DFT results

r2SCAN run on TiNi2Cu (space group Pmmn), (1 0 0) slab, 4.2-Å-thick slab finished: work function Φ = 4.6 eV
r2SCAN+rVV10 run on SrPtO3 (space group R-3), (10-11) slab, 9.2-Å-thick slab (remark: doubtful: it includes the strain energy of another functional's geometry) finished: surface energy = 1.4 J m-2
r2SCAN+rVV10 run on ScTaO4 (space group Pmn21), (1 0 0) slab, 7.8-Å-thick slab (remark: doubtful: it includes the strain energy of another functional's geometry) finished: surface energy = 0.7 J m-2
r2SCAN run on InSnBi, thin (100)-oriented layer, ≈9 Å thick, In → Hg substitution at the outermost In sites finished: work function Φ = 4.1 eV
r2SCAN run on Cu3SiTe4 (space group I-42m), neutral vacancy on the tellurium sublattice, supercell size: 32 atoms finished: mean outward NN displacement Δr around the defect = 0.413 Å, maximum atomic displacement in the host lattice = 0.620 Å
HSE03 run on Ag3SiTe4 (space group Pmn21) finished: average DOS within approximately ±0.4 eV of the Fermi level = 0.491 states/eV per atom
r2SCAN+rVV10 run on ScNiSi3 (space group Cmmm) finished: average DOS within approximately ±0.2 eV of the Fermi level = 0.246 states/eV per atom
PET-OMAD-S (machine-learned potential) run on In3N2As (space group Cm), neutral vacancy on the arsenic sublattice (site 1 of 2), vs. pure elements, 36 atoms/cell finished: formation enthalpy = 0.8 eV
HSE06 run on RbNa2TaSe4 (space group I-42m) finished: ΔE_f = -1.2 eV per atom
optB86b-vdW run on Ru2Rh3Co5 (space group P3m1) (remark: doubtful: it includes the strain energy of another functional's geometry) finished: ΔE_f = 0.1 eV per atom
r2SCAN+D3(BJ) run on Bi2Te (space group P-3m1) finished: a-axis lattice constant = 4.465 Å, lattice constant c = 18.27 Å; vs measured: a = 4.468 Å (powder XRD)
r2SCAN run on CuPSe (space group Pnma), Ni substituting for Cu, 1 in 8 finished: a-axis lattice constant = 11.49 Å, b-axis length = 3.685 Å, lattice constant c = 5.423 Å, average distance from the dopant site to its 4 nearest neighbors = 2.255 Å, relative change in volume per atom = -1.035 %
r2SCAN run on Ga4BAs4Sb (space group R3m), (11-20) slab, 7.9-Å-thick slab finished: electron affinity = 4.1 eV
PET-MAD-S 1.6 (machine-learned potential) run on Tl2GeF6 (space group Fm-3m) (remark: without LO-TO splitting) finished: top zone-centre optical mode = 595 cm-1
r2SCAN run on NiAuAgIn2 (space group P3m1) finished: a-axis lattice constant = 4.453 Å, lattice constant c = 5.531 Å
LDA run on α-Sr2CrO4 (space group I4/mmm), (001) surface, 18.8 Å film (remark: doubtful: it includes the strain energy of another functional's geometry) finished: surface energy = 0.8 J m-2
r2SCAN run on Ca4MgIn3 (space group R-3m), substitutional germanium on the indium site (14-fold site), sublattice concentration 1/12 finished: a-axis lattice constant = 5.426 Å, lattice constant c = 26.66 Å, average distance from the dopant site to its 14 nearest neighbors = 3.538 Å, relative change in volume per atom = -1.419 %
PBEsol run on CeIrGe3 (space group I4mm), (1 0 0) slab, 4.4-Å-thick slab (remark: doubtful) finished: average DOS within approximately ±0.2 eV of the Fermi level = 1.488 states/eV per atom, highest spin magnetic moment among all atomic sites = 0.351 μB
r2SCAN run on LaAu4AgGa2 (space group R-3m) (remark: doubtful) finished: average DOS within approximately ±0.4 eV of the Fermi level = 0.334 states/eV per atom
r2SCAN+rVV10 run on PtPd4Cu4 (space group I4/mmm), (001) surface, 7.4 Å film (remark: doubtful: it includes the strain energy of another functional's geometry) finished: surface energy = 2.1 J m-2
r2SCAN+SOC run on TaNbNi2Al4 (space group Cm), substitutional tin on the tantalum site, sublattice concentration 1/4 (remark: doubtful: it includes the strain energy of another functional's geometry) finished: substitution energy = 1.0 eV
HSE06 run on HfTi2Se (space group Cmcm), (0 1 0) slab, 14.6-Å-thick slab (remark: doubtful: it includes the strain energy of another functional's geometry) finished: surface energy = 2.2 J m-2
HSE06 run on Co5CuGa4 (space group P4/mmm), (1 1 0) slab, 4.0-Å-thick slab finished: total magnetic moment per atom = 0.9 μB/atom
PBEsol run on BaAl2O4 (space group P6322), As substituting for O (5-fold site), 1 in 24 finished: substitution energy = 7.1 eV